Calculated properties

WMoIrCu [Pmm2], under 20 GPa pressure
functional: DFT (PBEsol)
mean atomic volume: 13.3 A^3/atom

CaAlSbS [R3m]
functional: r2SCAN meta-GGA
remark: doubtful
direction-averaged hole mass m_h (harmonic mean): 0.290 mₑ

Ga3PAs2 [C2/c]
functional: HISS
remark: doubtful: it includes the strain energy of another functional's geometry
energy measured from that of the C2/m ordering with an unlike-pair fraction of 56%: -1.894 meV per atom

hcp Ar
functional: GW (G₀W₀@r2SCAN)
calculated E_g (direct): 13.61 eV
expt.: Ar (Fm-3m): band gap = 14.15 eV